First-principles data

NaLa$_4$Pd$_{15}$ (#160) by DFT-r2SCAN => crystal density 9.56 g/cm3, formation energy ΔE$_{cp}$ relative to the most competing phases 16 meV atom⁻¹, crystal binding energy relative to isolated atoms 4.60 eV/atom, DOS(E$_F$) 0.45 per eV per atom
Pd$_{10}$InGaAs$_2$ (#123) by DFT-r2SCAN => theoretical VBM–CBM gap 0.0 eV
CuGa3P2S2 (Pmc21) by DFT-HSE06 => theoretical VBM–CBM gap 2.0 eV
RaSiO$_3$ (#15), N atom occupying an O lattice site by the study of a defect (r²SCAN, against HSE06's band edges) => defect formation energy at mid-gap under the most favorable growth conditions 1.69 eV
Na$_2$CuZnAl$_3$Si$_2$ (#44) by DFT-r2SCAN => net magnetic moment μ 0.0 μB per atom
NaCaTa$_2$N$_4$ (#166) by DFT-PBEsol => crystal density 8.47 g/cm3, formation energy ΔE$_{cp}$ relative to the most competing phases 9 meV atom⁻¹, DOS(E$_F$) 0.27 per eV per atom
Gd3H2C3O11 (P3) by PBEsol ΔSCF, scaled to measurement => est. first 4f-to-5d transition energy of Ce(III) in absorption 3.68 eV
YPt2B (P6222), (10-11) surface by DFT-r2SCAN => workfunction 3.1 eV
Li8Ba3Sr3Si4N12 (P2) by an estimate of Ce³⁺'s light (PBEsol ΔSCF and a learned potential's force constants, scaled to measurement) => estimated Ce³⁺ 5d→4f emission energy 2.00 eV
AgPo (#194) by DFT-r2SCAN => mean atomic volume 27 A^3/atom
CaMgSbCl (R-3m) by DFT-HSE06 => valence-band N$_v$*K* at the HSE06 level 2.3, minimum effective mass of holes over all directions at the HSE06 level 0.32 m_e, HSE06 hole effective mass along the heaviest direction 37.66 m_e, minimum vertical separation between the two highest valence bands near the VBM (HSE06) 0.29 eV, assured N$_v$*K* for holes (HSE06) 2.3, assured DOS mass m$_d$* for holes from HSE06 0.81 m_e
K2Zn(N3)N (Pbam) by r²SCAN+rVV10 => shear elastic modulus 10 GPa, Young's modulus 27 GPa
AuIn$_{18}$Sb$_5$S$_{36}$ (#6) by HSEsol => mean atomic volume 23 A^3/atom
NiZr$_2$N$_2$Se$_2$(10$\bar{1}$4) surface (#166) by DFT-r2SCAN => surface energy per unit area 1.1 J m⁻²
Mg7Th2O11 (P4/nmm) by r²SCAN+U => theoretical VBM–CBM gap 4.1 eV
Y$_2$RuIr (#51) by DFT-r2SCAN => crystal density 8.74 g/cm3, formation energy ΔE$_{cp}$ relative to the most competing phases 133 meV atom⁻¹, crystal binding energy relative to isolated atoms 5.93 eV/atom, DOS(E$_F$) 0.61 per eV per atom
BaZn$_7$Pd$_8$F$_{48}$ (#148) by r²SCAN0 => crystal density 4.89 g/cm3
Na$_3$Sr$_2$GaAs$_2$Te$_2$ (#72) by r²SCAN+rVV10 => crystal density 4.14 g/cm3, formation energy ΔE$_{cp}$ relative to the most competing phases 61 meV atom⁻¹, crystal binding energy relative to isolated atoms 3.26 eV/atom
WOS (R3m) by r²SCAN+D4 => shear elastic modulus 52 GPa, Young's modulus 128 GPa
strontium aluminum niobate (#225) by DFT-HSE06 => theoretical smallest direct gap 4.61 eV, crystal density 5.54 g/cm3, formation energy ΔE$_{cp}$ relative to the most competing phases -30 meV atom⁻¹
(H$_3$O)$_2$SnCl$_6$·8H$_2$O (#14) by r²SCAN+rVV10 => mean atomic volume 11 A^3/atom; vs lab value: volume 11.61 Å³/atom (diffraction)
Cs$_{14}$TlAg$_7$In$_6$Cl$_{42}$ (#148) by HSEsol => theoretical VBM–CBM gap 1.9 eV
Cu$_3$O$_2$(BO$_3$) (#14) by r²SCAN+U+rVV10 => bulk modulus 99 GPa
Na$_2$TlVO$_4$ (#121) by QSGW with the vertex => quasiparticle band gap from QSGW including vertex corrections 5.58 eV, E$_g$^dir (QSGW + vertex) 5.58 eV
TiO2-II (Pbcn) by DFT-HSE06 => theoretical VBM–CBM gap 4.2 eV; vs lab value: TiO2 (Pbcn): band gap 3.18 eV (powder, nanostructure, valence-loss EELS and UV-VIS diffuse reflectance)
LiLaNi (#62) by DFT-PBEsol => E$_{form}$ -0.1 eV/atom
Pt$_2$NiGa (#69) by DFT-r2SCAN => mean atomic volume 14 A^3/atom
Pt$_2$Ag$_3$(0001) surface (#166) by RPBE (remark: on (0001), next to Ag) => E$_a$(O$_2$(g) dissociative adsorption, RPBE) 1.51 eV, DFT-RPBE transition state energy for dissociative chemisorption of O$_2$ 1.51 eV, DFT-RPBE energy of side-by-side O$_2$ dissociation products 1.18 eV
Ga$_2$GeTe$_2$ (#156) by r²SCAN+rVV10 => theoretical VBM–CBM gap 0.6 eV
La3SnC (Pm-3m) by r²SCAN+rVV10 => shear elastic modulus 45 GPa, Young's modulus 110 GPa
HfInB (P-3m1) by DFT-r2SCAN => net magnetic moment μ 0.0 μB per atom
NiTa24S49 (Cm) by DFT-r2SCAN (remark: the magnetic order is undecided) => net magnetic moment μ 0.0 μB per atom